Simulation summary

Calculations on N_S in SnPtSSe3 (space group P3m1, trigonal) (substituted fraction x = 1/4) with DFT-LDA (remark: doubtful: it includes the strain energy of another functional's geometry) yield a substitution energy of 1.96 eV.

Calculations on a NbMo2(100) slab (space group Fmmm, orthorhombic) (6.4 Å thick) with DFT (PBE) yield a mean distance to the nearest neighbour of 2.615 Å, a distance between the film's outermost nuclei of 4.857 Å and a shortest distance between two atoms of 2.573 Å.

With DFT (PBEsol), we obtain for a (001)-cut slab of W2Mo (thickness ≈ 14 Å, Ta substituted for the outermost W) a calculated band gap of 0.00 eV.

Calculations on the (100) surface of matlockite (PbFCl) (space group P4/nmm) (6.1 Å film) with revPBE yield a calculated smallest direct gap of 3.651 eV. When bulk PbFCl (P4/nmm) is measured, the optical gap is 4.59 eV (single crystal, transmission edge).

Calculations on a cubic BaCl2(110) slab (7.7 Å thick) with PBEsol+D3(BJ) yield an ionization energy of 5.68 eV.

Calculations on a ZB InP(110) slab (8.3 Å thick) with HSE06@PBE yield a calculated smallest direct gap of 1.968 eV. In experiments on bulk InP (zinc-blende, F-43m), the band gap is 1.29 eV.

With MACE-MPA-0+D3(BJ) (machine-learned potential), we obtain for a sheet of 3R-WS2 (space group R3m) (2 layers) a cleavage energy of 0.48 J/m².

With MACE-MPA-0 (machine-learned potential), we obtain for a neutral Se vacancy (site 5 of 5) in CdHgBe3Se5 (space group Imm2) (50-atom cell, from the pure elements) a formation energy of 1.53 eV.